Formula & Symmetry & System & Theory & Remark & Volume [Å³ per atom] & lab value \\
\hline
Ag$_2$CuIn & No. 31 & - & DFT (PBEsol) & - & 16.4 & - \\
Hf3Zr3Al6C10 & P3m1 & at 2.5 GPa & DFT (PBE) & - & 12.0 & - \\
SnWO$_5$ & No. 107 & at 6 GPa & SevenNet-l3i5 (machine-learned potential) & - & 18.0 & - \\
TaNbCN & P3m1 & -2.4% uniaxial strain along [0001] & r2SCAN meta-GGA & - & 11.0 & - \\
cubic perovskite CsCdF3 & Pm-3m & - & r2SCAN meta-GGA & - & 17.9 & - \\
Au$_2$AgCu & No. 225 & - & EAM (force field) & - & 15.8 & - \\
Sn$_2$Si$_3$ & No. 8 & -1% (001) biaxial strain & DFT (PBEsol) & - & 24.9 & - \\
tungsten monocarbide (WC) & No. 160 & -1.2% (0001) biaxial strain & vdW-DF-C09 & - & 10.2 & unstrained WC (P-6m2): volume = 10.38 Å³/atom (diffraction) \\
HfTa$_2$ZrSi$_4$ & No. 25 & +2% (001) biaxial strain & SevenNet-l3i5 (machine-learned potential) & doubtful: it relaxed to a cell whose proportions differ from the given one's by over 8% & 18.0 & - \\
HfSi$_3$C$_4$ & No. 156 & at 10 GPa & DFT (PBE) & - & 11.3 & - \\
copper monoselenide (CuSe) & No. 129 & -2.25% strain applied along the [100] axis & PBE+D3(BJ) & - & 17.9 & unstrained CuSe (P63/mmc): volume = 19.31 Å³/atom (diffraction) \\
AgAsBr4 & P2/m & at 1 GPa & PBEsol+D3(BJ) & - & 25.5 & - \\
Zr$_4$Hf$_3$N$_7$ & No. 12 & +2% (001) biaxial strain & r2SCAN meta-GGA & - & 12.1 & - \\
Al$_4$PAs$_2$Sb & No. 25 & +2% (001) biaxial strain & GFN1-xTB (tight binding) & - & 22.6 & - \\
LaOBiS$_2$ & No. 129 & -0.75% strain applied along the [110] axis & r²SCAN+rVV10 & - & 22.6 & - \\
LiMnAs & P4/nmm & +1% biaxial strain in the (001) plane & DFT (PBEsol) & - & 17.0 & unstrained LiMnAs (P4/nmm): volume = 18.72 Å³/atom (diffraction) \\
rocksalt lanthanum monoantimonide & - & - & r2SCAN meta-GGA & - & 35.3 & volume = 33.93 Å³/atom (diffraction) \\
cobalt gallate (CoGa$_2$O$_4$) & No. 227 & +2% strain applied along the [110] axis & DFT (PBE) & - & 10.8 & - \\
19H-carborundum & - & -2.4% (0001) biaxial strain & CHGNet 0.3.0+D3(BJ) (machine-learned potential) & - & 10.0 & unstrained SiC (P3m1): volume = 10.34 Å³/atom (diffraction) \\
Pb$_3$Nb$_2$O$_8$ & No. 5 & - & DFT (PBEsol) & - & 15.7 & - \\
InB5As6 & Amm2 & - & rev-vdW-DF2 & - & 19.8 & - \\
InAl$_3$N$_2$P$_2$ & No. 6 & - & DFT (PBE) & - & 16.3 & - \\
MoC$_2$ & No. 139 & - & MACE-MPA-0 (machine-learned potential) & - & 9.2 & - \\
AgH & P63mc & - & MACE-MPA-0+D3(BJ) (machine-learned potential) & - & 10.9 & - \\
calcium difluoride (CaF$_2$) & No. 123 & - & vdW-DF & - & 14.4 & CaF2 (Fm-3m): volume = 13.59 Å³/atom (diffraction) \\
PbF2 & Fm-3m & - & DFT (PBE) & - & 17.9 & volume = 17.46 Å³/atom (diffraction) \\
Mg$_2$CdZn$_2$O$_5$ & No. 160 & -1.5% strain applied along the [0001] axis & PET-OMAD-S (machine-learned potential) & - & 12.6 & - \\
Tl$_2$AgTiF$_6$ & No. 225 & +1.5% (001) biaxial strain & PET-OMat-S (machine-learned potential) & - & 18.0 & - \\
CoAl & R-3m & C2/m order & DFT (PBE) & - & 12.4 & - \\
TiNiAl$_2$ & No. 31 & - & PET-OMat-S (machine-learned potential) & - & 14.3 & - \\
ZnAl$_2$ & No. 164 & - & DFT (PBEsol) & - & 15.6 & - \\
zinc tantalate (ZnTa$_2$O$_6$) & No. 136 & - & DFT (PBE) & - & 11.9 & ZnTa2O6 (Pbcn): volume = 11.32 Å³/atom (diffraction) \\